Computed values

Within vdW-DF-cx, KNa2H2F (Amm2) is found to have an atomic volume of 16.7 Å³ per atom.
hcp Hf (P63/mmc) (+1% biaxial strain in the (10-10) plane) was studied in PET-MAD-S 1.6 (machine-learned potential), where its atomic volume equals 22.8 Å³ per atom. Experiment gives unstrained Hf (P63/mmc) a volume of 22.38 Å³/atom (diffraction).